{"compound": "Pt5Al3", "space_group": "Cmmm", "method": "r2SCAN", "E_form [eV/atom]": -0.96, "lab value": "Pt5Al3 (Pbam): formation enthalpy = -704 kJ/mol (quoted from the de Boer and Pretorius compilations)"}
{"compound": "SnGeSc4Te8", "space_group": "R3m", "method": "PBEsol0", "computed Eg^dir [eV]": 1.761}
{"compound": "ZnCdGe2As4", "space_group": "I-4", "system": "+1.6% axial strain in the [001] direction", "method": "TPSSh", "computed Eg^dir [eV]": 0.558}
{"compound": "GaAu2Mg", "space_group": "Fm-3m", "method": "r2SCAN", "mean atomic volume [Å³ per atom]": 17.0, "lab value": "GaAu2Mg (P63/mmc): volume = 17.91 Å³/atom (297 K, diffraction)"}
{"compound": "C16F8I2", "space_group": "P21/c", "system": "under 4 GPa", "method": "rVV10", "hole eff. mass (directional harmonic avg.) [m₀]": 1.860}
{"compound": "ZnAg2SiO4", "space_group": "Pc", "system": "(010) plane strained biaxially by +1%", "method": "PBEsol", "mean atomic volume [Å³ per atom]": 12.9, "lab value": "unstrained ZnAg2SiO4 (Pc): volume = 12.98 Å³/atom (diffraction)"}
{"compound": "PtIrMnMg", "space_group": "F-43m", "method": "HSE06", "remark": "not the ground state", "mean density of states in a window of roughly ±0.2 eV centred on EF [states/eV per atom]": 0.293, "DOS spin polarization near EF [%]": 7.33, "Hill shear modulus [GPa]": 75.24, "Young's modulus E in the Hill approximation [GPa]": 195.5, "C11 [GPa]": 220.2, "C12 [GPa]": 133.6}
{"compound": "Bi4CsTe6", "space_group": "C2/m", "method": "HSE06", "computed Eg^dir [eV]": 0.820, "hole eff. mass (directional harmonic avg.) [m₀]": 0.188, "lab value": "band gap = 0.1 eV (approximate value)"}